compound	symmetry	case	experiment	theory	remark	result
TiVAs	P4/nmm	(100) surface, 10.6 Å film	-	HSE06	-	theoretical band-gap energy 0.00 eV
AlB3P2As2	P3m1	Se-on-P substitution (site 1 of 2), site fraction 1/8	-	HSE06	doubtful: it includes the strain energy of another functional's geometry	substitution energy 1.92 eV
In2Ni2Ca (110)	C2/m	11.1 Å thick film	-	r2SCAN	-	mean nearest-neighbour distance 2.537 angstrom; z_max − z_min of the slab's atomic positions 10.02 angstrom; shortest nearest-neighbor distance 2.302 angstrom
MnCu2SiS4 (100)	I-42m	7.9 Å thick film	-	HISS	-	largest atomic spin magnetic moment 4.369 μ_B
Sc5Se4S	I4/m	neutral Sc vacancy (next to 2 S and 4 Se), 30-atom host supercell	-	PBEsol	doubtful: the average over energy may be far from the value at the Fermi level itself, and can even change the other way	average DOS within approximately ±0.4 eV of the Fermi level 0.514 states/eV per atom
ZnCuPdCa (11-20)	R3m	8.5 Å thick film	-	vdW-DF-C09	-	WF 3.41 eV
stannite Cu2CdGeSe4	I-42m	-	band gap = 1.29 eV (α, stannite type)	PBEsol0	doubtful	theoretical maximum gap around the Fermi energy 1.325 eV
Rh3Cr	-	(100)-oriented film, thickness ≈ 8 Å, Pt substituted for the outermost Cr	-	r2SCAN	-	WF 5.16 eV
TiWO4	Pmc21	F-on-O substitution (next to 2 W), site fraction 1/16	-	PBEsol	-	substitution energy 1.17 eV
Ba3Si2GeO9	R-3m	-	-	SevenNet-0 (machine-learned potential)	-	compression modulus 117 GPa
Cs2Po5 (001)	C2/m	15.9 Å thick film	-	HSEsol	doubtful: it includes the strain energy of another functional's geometry	specific surface energy 0.17 J m-2
Al6Cu3Co (11-20)	P3m1	8.1 Å thick film	-	WC	-	WF 4.49 eV
WRu2Ga	P4/mmm	-	-	r2SCAN+SOC	-	average DOS within approximately ±0.4 eV of the Fermi level 0.585 states/eV per atom
CdAs2 (cadmium diarsenide)	I4122	-	band gap = 0.99 eV (300 K, optical absorption)	HSE06	-	theoretical maximum gap around the Fermi energy 0.942 eV; theoretical HOMO-LUMO gap 0.942 eV
NiCoFe3	P4mm	-	-	PBEsol	-	V/N 10.7 Å3/atom
Sr3As2 (strontium arsenide)	P-3m1	-	-	PET-OMat-S (machine-learned potential)	doubtful: it relaxed to a cell whose proportions differ from the given one's by over 8%	elastic stiffness coefficient c44 26.18 GPa; isotropic Poisson ratio (VRH) 0.295; longitudinal sound velocity v_l (polycrystalline) 3.343 km s⁻¹; shear sound speed (polycrystalline) 1.804 km s⁻¹; elastic Debye temperature θ_D 184.5 K
keatite (SiO2)	P43212	B substituting for Si (site 1 of 2), 1 in 12	-	vdW-DF-cx+SOC	-	cell spin magnetic moment 1 μ_B; largest atomic spin magnetic moment 0.340 μ_B; maximum magnitude of the site-projected orbital moment 0.002 μ_B
chalcopyrite zinc tin arsenide	-	Mo-on-Sn substitution, site fraction 1/8	undoped ZnSnAs2 (I-42d): band gap = 0.73 eV	HSE06	-	theoretical maximum gap around the Fermi energy 1.035 eV; theoretical HOMO-LUMO gap 1.035 eV; cell spin magnetic moment 2 μ_B; largest atomic spin magnetic moment 1.692 μ_B
Sn3Ge3Si4	Cm	neutral Ge vacancy (next to 1 Ge and 3 Si), 30-atom host supercell	-	PBEsol	-	average DOS within approximately ±0.4 eV of the Fermi level 0.236 states/eV per atom
MnCuYTe3	Cmcm	-	-	LDA	-	average DOS within approximately ±0.4 eV of the Fermi level 0.225 states/eV per atom; electron spin polarization in an energy window around E_F 11.64 %; largest atomic spin magnetic moment 4.480 μ_B
Ta3As	P1	neutral As vacancy, 32-atom cell, As-rich growth conditions	-	HSE06	doubtful: it includes the strain energy of another functional's geometry	energy of formation 3.80 eV
NaCl-type indium phosphide	-	Ni-on-In substitution, site fraction 1/16	-	HSE06	-	substitution energy 0.13 eV
Al2Cu2Ni	Cm	-	-	EAM (force field)	without LO-TO splitting	highest-frequency Γ mode without LO–TO splitting 298 1/cm
B5P2AsSb2	R3m	-	-	PBEsol	-	conduction-band effective mass 0.31 m_0
PdCo4Sc5 (110)	P4/mmm	4.3 Å thick film	-	EV93	-	WF 2.80 eV
HfZrCrMn3	R3m	-	-	PBEsol	-	total magnetic moment per atom 0.32 μB per atom
ScNa2SbTe4	P2/m	neutral Na vacancy (site 1 of 2), 32-atom host supercell	-	r2SCAN	-	average displacement of first-nearest-neighbor atoms away from the defect site -0.004 angstrom; largest displacement of a host atom 0.111 angstrom
AgPd14Hf	P4/mmm	neutral Pd vacancy (site 5 of 5), 32-atom host supercell	-	r2SCAN+SOC	-	average DOS within approximately ±0.4 eV of the Fermi level 1.021 states/eV per atom
Sn2FeBa3O9	P-3m1	Y-on-Ba substitution (site 2 of 2), site fraction 1/9	-	PBEsol+DMFT	-	maximum PM-phase persistent d-shell moment 4.613 μ_B; largest equal-time local magnetic moment of any d shell 4.650 μ_B
ZrSi2-type hafnium digermanide (110)	-	11.0 Å thick film	-	r2SCAN	-	WF 3.33 eV
AgPt2Mo9	P2/m	neutral antisite Ag on the Pt sublattice, 24-atom host supercell	-	optB88-vdW	-	average DOS within approximately ±0.4 eV of the Fermi level 0.755 states/eV per atom
InBN2	I-42d	C-on-N substitution, site fraction 1/16	-	LDA	-	theoretical maximum gap around the Fermi energy 1.579 eV; theoretical HOMO-LUMO gap 0.151 eV